Computed values

compound  space group  method  volume [Å^3/atom]  experiment
S5Cl6O4  C2, monoclinic  PBE+D3  23  -
regular Heusler GaCoFe2  -  DFT (r2SCAN)  12  volume 11.99 Å³/atom (diffraction)
Dy4MgBi5  P3m1  DFT (r2SCAN)  32  -
2H-SnS2  -  DFT (r2SCAN)  24  -